{"compound": "rhombohedral NiBr₃", "space_group": "#167", "method": "DFT-r2SCAN", "density of states within about 0.2 eV of the Fermi energy [states/eV per atom]": 0.819}
{"compound": "rhombohedral CrSbF₆", "space_group": "#148", "system": "cell parameters taken from MoSbF₆", "method": "HSE03", "magnetization M [μB/atom]": 0.38}
{"compound": "Zr4Ni5Pt3Sn4", "space_group": "P-43m", "method": "DFT-HSE06", "remark": "doubtful: it includes the strain energy of another functional's geometry", "formation energy per atom [eV atom⁻¹]": -0.73}
{"compound": "monoclinic VNbTi₂O₈F₂", "space_group": "#8", "method": "HSE12s", "calculated energy gap [eV]": 4.12}
{"compound": "rhombohedral Pt₂PdSb₂", "space_group": "#166", "method": "revTPSS", "remark": "doubtful: it includes the strain energy of another functional's geometry", "formation energy per atom [eV atom⁻¹]": -0.36}
{"compound": "orthorhombic NbTl₃P₂Cl₂", "space_group": "#42", "method": "HSE06@PBE", "calculated energy gap [eV]": 1.43}
{"compound": "Sr2TiPbO6", "space_group": "R-3", "method": "DFT-PBEsol", "formation energy per atom [eV atom⁻¹]": -2.49}
{"compound": "CsKTeSe", "space_group": "P3m1", "method": "sX-LDA", "calculated minimum direct band gap [eV]": 1.427, "directional harmonic mean hole mass ⟨1/mh*⟩⁻¹ [m_e]": 1.575}
{"compound": "hexagonal Ir₆MnTi", "space_group": "#187", "method": "DFT-r2SCAN", "crystal density [g/cm3]": 18.46, "mean distance to the closest neighbouring atom [Å]": 2.690, "unit-cell edge length a [Å]": 5.464, "c [Å]": 4.369, "average distance from the Mn site to its 12 nearest neighbors [Å]": 2.707}
{"compound": "triclinic Hg₂AuAg₃O₈", "space_group": "#2", "system": "ε = +2% along [100], all other strain components zero", "method": "DFT-r2SCAN", "calculated energy gap [eV]": 0.87}
{"compound": "tetragonal copper nitroprusside (CuFeC₅N₆O)", "method": "PBEsol+SOC", "maximum site-projected spin moment [μB]": 0.633, "magnitude of the largest atomic orbital magnetic moment [μB]": 0.099}
{"compound": "tetragonal AlCo₂Zr", "space_group": "#123", "system": "ordering with P4/mmm symmetry, 33% of pairs unlike", "method": "EAM (force field)", "volume [Å³ per atom]": 14.9}
{"compound": "Nb6CrOsRu4", "space_group": "Immm", "method": "DFT-r2SCAN", "volume [Å³ per atom]": 15.6}
{"compound": "monoclinic Ni₄W₃NbGe₄", "space_group": "#6", "method": "optB88-vdW", "density of states within about 0.4 eV of the Fermi energy [states/eV per atom]": 0.480}
{"compound": "triclinic Cu₂PbSr₃O₆", "space_group": "#2", "system": "ordering with P1̄ symmetry, 44% of pairs unlike", "method": "DFT-PBEsol", "bulk modulus B [GPa]": 107}
{"compound": "rhombohedral MgCd₃S₂Te₂", "space_group": "#160", "method": "DFT-r2SCAN", "formation energy per atom [eV atom⁻¹]": -0.79}
{"compound": "RbMgAs", "space_group": "P4/nmm", "method": "DFT-PBEsol", "remark": "doubtful", "mean clamped-ion dielectric constant": 7.112, "directionally averaged long-wavelength refractive index": 2.667}
{"compound": "tetragonal Al₅Rh₂Ta", "space_group": "#139", "system": "P = 6 GPa", "method": "DFT-r2SCAN", "density of states within about 0.2 eV of the Fermi energy [states/eV per atom]": 0.151, "Hill shear modulus [GPa]": 114.6, "polycrystalline Young's modulus (Hill) [GPa]": 286.0, "elastic tensor component C11 [GPa]": 327.0, "elastic tensor component C12 [GPa]": 117.9, "elastic tensor component C13 [GPa]": 131.8}
{"compound": "rhombohedral Hg₂SnMg₂Se₅", "space_group": "#160", "method": "MACE-MPA-0 (machine-learned potential)", "formation energy per atom [eV atom⁻¹]": -0.59}
{"compound": "C10H15N3O8", "space_group": "P1", "method": "TASK", "remark": "doubtful", "directional harmonic mean hole mass ⟨1/mh*⟩⁻¹ [m_e]": 3.030}
{"compound": "monoclinic Na₅HF₄", "space_group": "#12", "system": "-0.5% (010) biaxial strain", "method": "DFT-PBEsol", "E_strain [meV per atom]": 0.306, "direction-averaged in-plane stress σip (positive for tension) [GPa]": -0.462}
{"compound": "tetragonal Ni₁₂PtFe₃", "space_group": "#123", "method": "EAM (force field)", "elastic tensor component C44 [GPa]": 116.6, "Poisson's ratio from the Hill-averaged bulk and shear moduli": 0.319, "polycrystalline longitudinal sound velocity [km/s]": 5.172, "polycrystalline shear wave velocity [km/s]": 2.666, "Debye temperature (elastic) [K]": 397.8}
{"compound": "rutile niobium dioxide", "method": "MACE-MPA-0 (machine-learned potential)", "volume [Å³ per atom]": 12.2, "measured": "NbO2 (I41/a): volume 11.59 Å³/atom (diffraction)"}
{"compound": "monoclinic HgCd₄S₄Te", "space_group": "#8", "system": "+1.6% (001) biaxial strain", "method": "DFT-HSE06", "distance from S to its farthest first-shell neighbor [Å]": 2.590, "lattice strain perpendicular to the (001) planes [%]": -1.988}
{"compound": "changchengite (BiIrS)", "system": "ε = -3.6% along [001], all other strain components zero", "method": "DFT-r2SCAN", "E_strain [meV per atom]": 23.32, "uniaxial stress (+ tensile, − compressive) [GPa]": -10.93}
{"compound": "Ti5Ga2C3", "space_group": "R-3m", "method": "MACE-MPA-0 (machine-learned potential)", "Hill shear modulus [GPa]": 107.9, "polycrystalline Young's modulus (Hill) [GPa]": 263.3, "elastic tensor component C11 [GPa]": 324.2, "elastic tensor component C12 [GPa]": 98.88, "elastic tensor component C13 [GPa]": 82.65, "elastic tensor component C33 [GPa]": 250.4}
{"compound": "hexagonal Ti₂Se", "space_group": "#194", "method": "PET-MAD-S 1.6 (machine-learned potential)", "Hill shear modulus [GPa]": 69.62, "polycrystalline Young's modulus (Hill) [GPa]": 173.4, "elastic tensor component C11 [GPa]": 176.7, "elastic tensor component C12 [GPa]": 66.28, "elastic tensor component C13 [GPa]": 73.25, "elastic tensor component C33 [GPa]": 260.3}
{"compound": "hexagonal AlGaSe₂", "space_group": "#187", "method": "DFT (LDA)", "average electron effective mass [m_e]": 0.56}
{"compound": "cubic nickel trifluoride", "space_group": "#221", "system": "cell parameters taken from TiF₃", "method": "DFT-r2SCAN", "remark": "doubtful: a control may not isolate what it is meant to, or may not be quite as described", "Hill shear modulus [GPa]": 39.48, "polycrystalline Young's modulus (Hill) [GPa]": 81.28, "elastic tensor component C11 [GPa]": 109.7, "elastic tensor component C12 [GPa]": -11.67, "elastic tensor component C44 [GPa]": 29.41}
{"compound": "rhombohedral Cu₄Pt₃", "space_group": "#160", "system": "+1.5% (101̄0) biaxial strain", "method": "EAM (force field)", "volume [Å³ per atom]": 13.2}
{"compound": "rhombohedral Zn₃Hg₃CdTe₇", "space_group": "#160", "system": "-1.2% (0001) biaxial strain", "method": "DFT-PBEsol", "E_strain [meV per atom]": 2.440, "direction-averaged in-plane stress σip (positive for tension) [GPa]": -0.983}
{"compound": "monoclinic CaGe₂O₅", "system": "P = 4 GPa", "method": "DFT-HSE06", "calculated minimum direct band gap [eV]": 4.881, "50th-percentile optical transition energy [eV]": 12.33}